At the rev-vdW-DF2 level, a S-for-I substitution in antimony selenoiodide (P2$_1$/c, #14) (1 out of 12) shows a unit-cell edge length a of 4.117 Å, a unit-cell edge length b of 10.46 Å, a unit-cell edge length c of 8.740 Å, a mean distance between the dopant and its 2 nearest neighbours of 2.555 Å and a relative change in volume per atom of -0.937 %.
According to r²SCAN, a P-for-Se substitution (site 1 of 4) in Mg$_3$Cd$_3$Se$_4$Te$_2$ (P3m1, #156) (1 out of 16) has a unit-cell edge length a of 4.360 Å, a unit-cell edge length c of 21.57 Å, a mean distance between the dopant and its 4 nearest neighbours of 2.491 Å and a relative change in volume per atom of -0.544 %.
According to r²SCAN, Zr$_3$PtNiAuZn$_3$ (P3, #143) has a unit-cell edge length a of 7.137 Å and a unit-cell edge length c of 3.462 Å.
According to r²SCAN, Mg$_4$LaGa$_3$ (P4/mmm, #123) has a unit-cell edge length a of 4.504 Å and a unit-cell edge length c of 8.890 Å.
According to r²SCAN, As substituting for Te (site 2 of 3) in Cd4HgSe2Te3 (Cm) (1 in 9) has a unit-cell edge length a of 7.772 Å, a unit-cell edge length b of 4.491 Å, a unit-cell edge length c of 18.59 Å, a mean distance between the dopant and its 4 nearest neighbours of 2.576 Å and a relative change in volume per atom of -1.733 %.
At the r²SCAN level, Mo2PtC (P-3m1) shows a unit-cell edge length a of 2.911 Å and a unit-cell edge length c of 7.057 Å.
At the r²SCAN level, Y$_6$CuBi$_2$ (P31m, #157) shows a unit-cell edge length a of 8.396 Å and a unit-cell edge length c of 4.197 Å.
At the r²SCAN level, a Rh-for-Co substitution in MnCoSn$_4$ (C2/m, #12) (1 out of 4) (remark: doubtful) shows a unit-cell edge length a of 9.199 Å, a unit-cell edge length b of 11.58 Å, a unit-cell edge length c of 6.514 Å, a mean distance between the dopant and its 10 nearest neighbours of 2.837 Å and a relative change in volume per atom of 1.230 %.
At the r²SCAN level, Au substituting for Ge in stannite Cu2ZnGeS4 (I-42m) (1 in 4) shows a unit-cell edge length a of 5.320 Å, a unit-cell edge length c of 10.57 Å, a mean distance between the dopant and its 4 nearest neighbours of 2.402 Å and a relative change in volume per atom of 0.952 %.
According to r²SCAN, a S-for-Sb substitution in Ba$_4$SbBiO (I4mm, #107) (1 out of 5) has a unit-cell edge length a of 5.242 Å, a unit-cell edge length c of 18.74 Å, a mean distance between the dopant and its 9 nearest neighbours of 3.617 Å and a relative change in volume per atom of -1.611 %.
According to r²SCAN, Cu$_7$P (Fm$\bar{3}$m, #225) has a unit-cell edge length a of 7.185 Å.
At the r2SCAN+D3(BJ) level, NbSnTe3Se (Pm) shows a unit-cell edge length a of 6.480 Å, a unit-cell edge length b of 3.750 Å, a unit-cell edge length c of 7.237 Å, a mass density of 6.361 g/cc, an average nearest-neighbour interatomic distance of 2.721 Å and an average nearest-neighbor distance for tellurium atoms of 2.826 Å.
Experiment gives PbSe2 (I4/mcm) a = 6.427, c = 7.703 Å (powder X-ray diffraction). At the r²SCAN level, lead diselenide (I4/mcm, #140) shows a unit-cell edge length a of 6.474 Å and a unit-cell edge length c of 7.810 Å.
According to r²SCAN, a W-for-vanadium substitution in Ti$_2$VMoC$_4$ (R3m, #160) (1 out of 4) has a unit-cell edge length a of 3.037 Å, a unit-cell edge length c of 29.94 Å, a mean distance between the dopant and its 6 nearest neighbours of 2.139 Å and a relative change in volume per atom of 1.113 %.
According to HSE, GaAl$_2$PSb$_2$ (Imm2, #44) has a unit-cell edge length a of 4.191 Å, a unit-cell edge length b of 12.57 Å, a unit-cell edge length c of 5.925 Å, a mass density of 4.237 g/cc, an average nearest-neighbour interatomic distance of 2.475 Å and an average distance from Ga to its 4 nearest neighbors of 2.554 Å.
According to r²SCAN, LaIn$_2$BiSe$_4$ (P2/m, #10) has a unit-cell edge length a of 7.486 Å, a unit-cell edge length b of 4.327 Å, a unit-cell edge length c of 7.961 Å, a mass density of 6.063 g/cc, an average nearest-neighbour interatomic distance of 3.061 Å and a lattice parameter β (conventional cell) of 108.4 deg.
At the r²SCAN level, a Si-for-Ti substitution in δ′-dititanium nitride (dopant: Si, 2.78%) shows a unit-cell edge length a of 4.123 Å, a unit-cell edge length c of 8.800 Å, a mean distance between the dopant and its 3 nearest neighbours of 1.960 Å and a relative change in volume per atom of -0.900 %.
In experiments on GeS2 (I-42d), a = 5.48, c = 9.14 Å (II). According to GGA-PBEsol, tetragonal germanium disulfide (I$\bar{4}$2d, #122) has a unit-cell edge length a of 5.594 Å and a unit-cell edge length c of 9.001 Å.
Measurements on La3AlO (Pm-3m) find a = 5.032 Å (X-ray powder diffraction). At the r²SCAN level, La$_3$AlO (Pm$\bar{3}$m, #221) shows a unit-cell edge length a of 5.036 Å.
At the r2SCAN+D3(BJ) level, a Nb-for-Ta substitution (next to 4 S and 2 Se) in Ta$_3$MoS$_6$Se$_2$ (Imm2, #44) (1 out of 6) shows a unit-cell edge length a of 3.323 Å, a unit-cell edge length b of 24.48 Å, a unit-cell edge length c of 5.756 Å, a mean distance between the dopant and its 6 nearest neighbours of 2.500 Å and a relative change in volume per atom of -0.132 %.
When HfPdSb (Pnma) is measured, a = 6.754 Å (powder X-ray diffraction, on the paper's own axes). At the r²SCAN level, HfPdSb (Pnma, #62) shows a unit-cell edge length a of 6.641 Å, a unit-cell edge length b of 4.391 Å and a unit-cell edge length c of 7.954 Å.
At the r²SCAN level, P substituting for Se in Cu3AsSe4 (P-43m) (12.5% P) shows a unit-cell edge length a of 5.511 Å, a mean distance between the dopant and its 4 nearest neighbours of 2.251 Å and a relative change in volume per atom of -2.467 %.
At the r²SCAN level, MnPd$_9$Au$_2$ (P4/mmm, #123) shows a unit-cell edge length a of 3.926 Å and a unit-cell edge length c of 11.92 Å.
According to r²SCAN, Pb substituting for Ag (site 1 of 2) in Ag2TlAlS4 (I-4) (1 in 8) has a unit-cell edge length a of 5.880 Å, a unit-cell edge length c of 11.21 Å, a mean distance between the dopant and its 4 nearest neighbours of 2.819 Å and a relative change in volume per atom of 3.748 %.
According to r2SCAN+D3(BJ), a Ge-for-P substitution (site 2 of 5) in SbP$_5$ (Cm, #8) (1 out of 30) has a unit-cell edge length a of 12.96 Å, a unit-cell edge length b of 3.525 Å, a unit-cell edge length c of 5.633 Å, a mean distance between the dopant and its 3 nearest neighbours of 2.428 Å and a relative change in volume per atom of -1.029 %.
According to HSE, Al$_2$PSb (Fdd2, #43) has a unit-cell edge length a of 8.231 Å, a unit-cell edge length b of 8.232 Å, a unit-cell edge length c of 11.55 Å, a mass density of 3.510 g/cc, an average nearest-neighbour interatomic distance of 2.456 Å and an average distance from P to its 4 nearest neighbors of 2.392 Å.
According to r²SCAN, SrMgNiGa (R3m, #160) has a unit-cell edge length a of 4.277 Å and a unit-cell edge length c of 17.67 Å.
At the r²SCAN level, AuAg$_4$In$_7$ (Amm2, #38) shows a unit-cell edge length a of 5.712 Å, a unit-cell edge length b of 9.970 Å and a unit-cell edge length c of 9.305 Å.
At the r²SCAN level, In substituting for Si in Li4Ca2MgSi2N6 (C2/m) (1 in 4) shows a unit-cell edge length a of 5.969 Å, a unit-cell edge length b of 10.02 Å, a unit-cell edge length c of 5.655 Å, a mean distance between the dopant and its 4 nearest neighbours of 2.114 Å and a relative change in volume per atom of 5.452 %.
According to r²SCAN, Co$_4$Pt$_5$Zn (P4/mmm, #123) has a unit-cell edge length a of 2.710 Å, a unit-cell edge length c of 18.44 Å, a mass density of 15.66 g/cc, an average nearest-neighbour interatomic distance of 2.652 Å and a smallest interatomic separation of 2.641 Å.
According to r²SCAN, Cd2ZnSeTe2 (P3m1) has a unit-cell edge length a of 4.425 Å and a unit-cell edge length c of 21.82 Å.
At the HSE level, Al$_5$P$_2$AsSb$_2$ (Imm2, #44) shows a unit-cell edge length a of 4.091 Å, a unit-cell edge length b of 20.48 Å, a unit-cell edge length c of 5.780 Å, a mass density of 3.535 g/cc, an average nearest-neighbour interatomic distance of 2.450 Å and a smallest interatomic separation of 2.389 Å.